HSE06+D3(BJ) run on NbBSe (R-3m) finished: volume = 14.1 Å³ per atom
LDA run on H8PNF2 (#216) finished: mh* (harmonic average over directions) = 2.147 mₑ
r2SCAN run on vanadium aluminum carbide MAX phase, -1.5% biaxial strain in the (10-10) plane finished: electrical resistivity at 300 K = 17.2 μΩ·cm [lab value: unstrained V2AlC (P63/mmc): resistivity = 25 μΩ cm (300 K)]
r2SCAN run on InAl2PAs2 (#119) finished: ΔEf = -0.56 eV/atom
PBEsol+SOC run on Ca2VO4 (#139), on the lattice of Sr2VO4 finished: calculated energy band gap = 0.00 eV
r2SCAN run on SnSiO4 (#65), +1% uniaxial strain along [001] finished: lattice constant a = 6.227 angstrom, b lattice parameter = 6.417 angstrom, c lattice constant = 2.980 angstrom, density = 5.880 g/cc, average nearest-neighbor distance = 1.836 angstrom, shortest O–neighbor distance in the first coordination shell = 1.746 angstrom
r2SCAN+D3(BJ) run on SnPtS2Te2 (#10) finished: calculated energy band gap = 0.32 eV
HSE06 run on HfWSe2Te2 (#187), on the lattice of VWSe2Te2 finished: calculated energy band gap = 0.00 eV
r2SCAN+D3(BJ)-ATM run on BeHg2Zn2Te5 (#160) finished: calculated energy band gap = 0.71 eV
LDA run on Ca4SeSF4 (#12) finished: volume = 16.6 Å³ per atom
PET-OMat-S+D3(BJ) (machine-learned potential) run on GaAl4Sb5 (#8) finished: Debye characteristic temperature from elastic data = 270.2 K
r2SCAN run on Na2CdHfSe2Te2 (#42) finished: volume = 34.4 Å³ per atom
optB88-vdW run on RbBaBi (#194) finished: ΔEf = -0.84 eV/atom
r2SCAN run on Ta2SiC (#166), on the lattice of Ta2GaC finished: average nearest-neighbor distance = 2.341 angstrom, avg. NN distance at the Si site (12 neighbors) = 2.976 angstrom
MACE-MPA-0 (machine-learned potential) run on RbNaO6 (#12) (remark: doubtful: it relaxed to a cell whose proportions differ from the given one's by over 8%) finished: volume = 16.8 Å³ per atom
PBEsol run on TaV2Mo5 (#139), on the lattice of TaNb2Mo5 (remark: without LO-TO splitting) finished: ω_max(Γ) = 282 cm-1
SevenNet-0 (machine-learned potential) run on Al5PAsSb3 (#160) finished: ΔEf = -0.29 eV/atom
r2SCAN run on Pb2TiSe2S2 (#42), on the lattice of Cd2TiSe2S2 finished: lowest zone-center optical phonon frequency (negative if imaginary) = -35.07 cm-1
PBEsol run on GaBiO4 (Cmmm), +6.75% shear strain between [100] and [001] finished: calculated energy band gap = 0.00 eV
HSE06 run on Ba2N2H (#15), -1% biaxial strain in the (001) plane finished: DOS near EF (about ±0.2 eV) = 0.136 states/eV per atom
HSE06 run on Ga2Te2Se (I41md) finished: volume = 35.1 Å³ per atom
vdW-DF2 run on dry ice (carbon dioxide) finished: ΔEf = -1.54 eV/atom
r2SCAN run on Cu2B2STe2Se (#5) (remark: doubtful) finished: mean electronic dielectric constant ε∞ = 9.838, mean long-wavelength refractive index = 3.136
HSE06 run on Cu4SnTe4 (#121) finished: calculated energy band gap = 0.00 eV
WC run on Mg2AlGa3O8 (#8) (remark: doubtful: it includes the strain energy of another functional's geometry) finished: ΔEf = -2.38 eV/atom
PBEsol run on W2Nb (Cmcm), +2.4% biaxial strain in the (100) plane finished: volume = 16.7 Å³ per atom
LDA run on LaGa2Ge2 (#139) finished: DOS near EF (about ±0.2 eV) = 0.377 states/eV per atom
vdW-DF-cx run on D022 NbNi3, +1% uniaxial strain along [110] (remark: without LO-TO splitting) finished: ω_max(Γ) = 281 cm-1
MACE-MPA-0 (machine-learned potential) run on NdNi4Cd (#216) finished: ΔEf = -0.28 eV/atom
r2SCAN run on CsMg4Bi3 (#123) finished: density = 5.245 g/cc, average nearest-neighbor distance = 3.073 angstrom, lattice constant a = 4.820 angstrom, c lattice constant = 11.68 angstrom, average distance from the Bi site to its first coordination shell = 2.974 angstrom
PBEsol run on Sc2In2YN5 (#166) finished: volume = 12.3 Å³ per atom
PET-OMat-S (machine-learned potential) run on CuAgHgSnSe2Te2 (#5) finished: bulk modulus = 43 GPa